Simulation summary

Q: What does r2SCAN+rVV10 give for manganese ditelluride (MnTe2) (space group P6_3mc, No. 186) (in the TiTe2 lattice)?
A: The net magnetization is 1.04 μ_B/atom.

Task: estimate the HISS result for DyCuPb (space group P4_2/mmc, No. 131) (remark: doubtful: the cells may be in different spin or electronic states, so their differences needn't come from the stated change).
Answer: net magnetization 1.75 μ_B/atom

Task: estimate the DFT (PBEsol) result for Mn4Fe3Pd (space group Fmmm).
Answer: net magnetization 1.59 μ_B/atom

Q: What does DFT-LDA give for stannite copper manganese tin sulfide (space group I-42m, No. 121) (+1% strain along [001], no Poisson relaxation)?
A: The net magnetization is 0.60 μ_B/atom.
In the lab, unstrained Cu2MnSnS4 (I-42m) shows a saturation moment per atom of 0.5875 μB (in a saturating field, 1.4 K, vibrating-sample magnetometry).

Q: What does mBJ give for TlMnF3 (space group Pm-3m) (-2% uniaxial strain along [001])?
A: The net magnetization is 0.00 μ_B/atom.

Task: estimate the SOGGA result for PrCuO3 (space group R-3c).
Answer: net magnetization 0.30 μ_B/atom

Task: estimate the rVV10 result for VTiMoS6 (space group P3m1, No. 156).
Answer: net magnetization 0.10 μ_B/atom

Task: estimate the DFT (PBEsol) result for PuCo2Si2 (space group Fmmm, No. 69) (+2.25% uniaxial deformation along [100]).
Answer: net magnetization 0.00 μ_B/atom

Q: What does WC give for CuAl2-type iron distannide?
A: The net magnetization is 0.49 μ_B/atom.

Q: What does HSE06 hybrid DFT give for chromium phosphate (CrPO4) (space group Cmcm, No. 63) (external pressure of 15 GPa)?
A: The net magnetization is 0.50 μ_B/atom.

Task: estimate the PBEsol+U result for TlNiAlF6 (space group P312, No. 149) ((0001)-plane biaxial strain: +3.6%, cell clamped out of plane).
Answer: net magnetization 0.22 μ_B/atom

Task: estimate the DFT-LDA result for LaFeC2 (space group Cc, No. 9).
Answer: net magnetization 0.00 μ_B/atom

Task: estimate the r2SCAN+rVV10 result for Co2PdSiO4 (space group Fmm2, No. 42).
Answer: net magnetization 0.75 μ_B/atom

Q: What does r2SCAN+rVV10 give for Co5WSi4 (space group P4/mmm, No. 123)?
A: The net magnetization is 0.42 μ_B/atom.

Q: What does PBEsol+SOC give for CoNi2Sn (space group P4/mmm)?
A: The net magnetization is 0.28 μ_B/atom.

Q: What does optB88-vdW+SOC give for MnCrAl6 (space group P4/mmm, No. 123)?
A: The net magnetization is 0.36 μ_B/atom.

Q: What does BEEF-vdW give for Ca2MnCl6 (space group R-3)?
A: The net magnetization is 0.56 μ_B/atom.

Task: estimate the MS2 result for Ba2FePtO6 (space group Fm-3m, No. 225) (+1.6% isotropic strain within the (110) plane).
Answer: net magnetization 0.60 μ_B/atom

Task: estimate the r2SCAN+rVV10 result for Sr3Fe2O4I2 (space group I4/mmm, No. 139).
Answer: net magnetization 0.70 μ_B/atom

Q: What does r2SCAN meta-GGA give for MnNF (space group Pmn2_1, No. 31) (external pressure of 8 GPa)?
A: The net magnetization is 0.00 μ_B/atom.

Task: estimate the DFT (PBEsol) result for Sr3NiSb2O9 (space group P-3m1, No. 164).
Answer: net magnetization 0.13 μ_B/atom

Task: estimate the BLYP result for MnNi5Ag6 (space group Immm).
Answer: net magnetization 0.43 μ_B/atom

Task: estimate the LDA (VWN) result for PdCo2Pt5Ni2 (space group P2/m).
Answer: net magnetization 0.66 μ_B/atom

Task: estimate the DFT (PBEsol) result for Fe3Pt (space group Pm-3n) (spins up-up-down).
Answer: net magnetization 0.82 μ_B/atom
Measurements on Fe3Pt (Cu3Au (L1_2) type, ordered, Pm-3m) find a saturation moment per atom of 2.2 μB (extrapolated to 0 K, magnetization).